Calculated properties

We ran DFT-LDA on LaLuF6 (P2/m) and found that its calculated energy band gap is 6.31 eV.
We ran HSE on a two-dimensional (2D) nanosheet of Sn3ZrS8 (+1.2% equibiaxial in-plane strain) and found that its calculated energy band gap is 1.68 eV.
We ran PBE+D3(BJ) on W2S3Se (Cm) (under 3 GPa) and found that its calculated energy band gap is 0.70 eV.
We ran HSE06@PBE on a two-dimensional (2D) nanosheet of molybdenum(IV) telluride and found that its calculated energy band gap is 1.65 eV.
When AuLi2Sb (F-43m) (+2.4% [111] uniaxial strain, lateral dimensions fixed) is calculated with revPBE, the calculated energy band gap is 0.00 eV.
We ran HSE06@PBE on Al2InN3 (Cc) (-0.75% (001) biaxial strain) and found that its calculated energy band gap is 3.32 eV.
We ran HSE on In2PAs (P3m1) and found that its calculated energy band gap is 0.67 eV.
When Al2TaNbO8 (Cm) (+3.6% biaxial strain in the (001) plane) is calculated with HSE06@PBE, the calculated energy band gap is 5.59 eV.
We ran HSEsol on ScGeSe2I (I-4m2) and found that its calculated energy band gap is 1.27 eV.
We ran DFT-LDA on AlGaSb2 (Cm) and found that its calculated energy band gap is 0.29 eV.
We ran GGA-PBEsol on anatase-type tin(IV) oxide (I41/amd) and found that its calculated energy band gap is 1.45 eV. Measurements on SnO2 (P42/mnm) find a band gap of 3.6 eV (bulk).
When CdZnO2 (P4mm) (on the lattice of CdSnO2) is calculated with rVV10, the calculated energy band gap is 0.00 eV.
When pyrite-type magnesium difluoride is calculated with DFT-LDA, the calculated energy band gap is 7.11 eV. As measured, MgF2 (P42/mnm) has a band gap of 12.4 eV (reflectance).
When BaSiN2 (Cmce) is calculated with GGA-PBE, the calculated energy band gap is 2.87 eV. When it is measured, the optical gap is 4.1 eV (roughly, at an unstated temperature).
When W3Mo (P2/m) (+0.75% uniaxial strain along [100]) is calculated with WC, the calculated energy band gap is 0.00 eV.
When Cd4SSeTe2 (Pm) (at 0.5 GPa) is calculated with r²SCAN+D3(BJ), the calculated energy band gap is 0.53 eV.
We ran HSE06@PBE on PbZrBa2O6 (P4/mmm) (P4/mmm ordering, 33% unlike pairs) and found that its calculated energy band gap is 1.29 eV.
We ran HSE on HfZrSiO6 (P2221) (P2221 ordering, 0% unlike pairs) and found that its calculated energy band gap is 6.26 eV.
When PbTiO3 (P63/mmc) is calculated with GGA-PBE, the calculated energy band gap is 1.95 eV.
We ran DFT-LDA on Zn2CdTe3 (Imm2) and found that its calculated energy band gap is 0.59 eV.
When NbBiBr8 (C2/m) (+1.5% (001) biaxial strain) is calculated with HSE06@PBE, the calculated energy band gap is 1.38 eV.
When AlBN2 (Pmn21) is calculated with GGA-PBEsol, the calculated energy band gap is 4.03 eV.
We ran HSE06@PBE on Al3GaO6 (R3) (+2.4% (0001) biaxial strain) and found that its calculated energy band gap is 5.67 eV. Experimentally, Al3GaO6 (alloy, R-3c) has a band gap of 7.88 eV (film, XPS energy-loss onset).
We ran GGA-PBE on RuNiBi2 (P-3m1) (-0.8% biaxial strain in the (0001) plane) and found that its calculated energy band gap is 0.00 eV.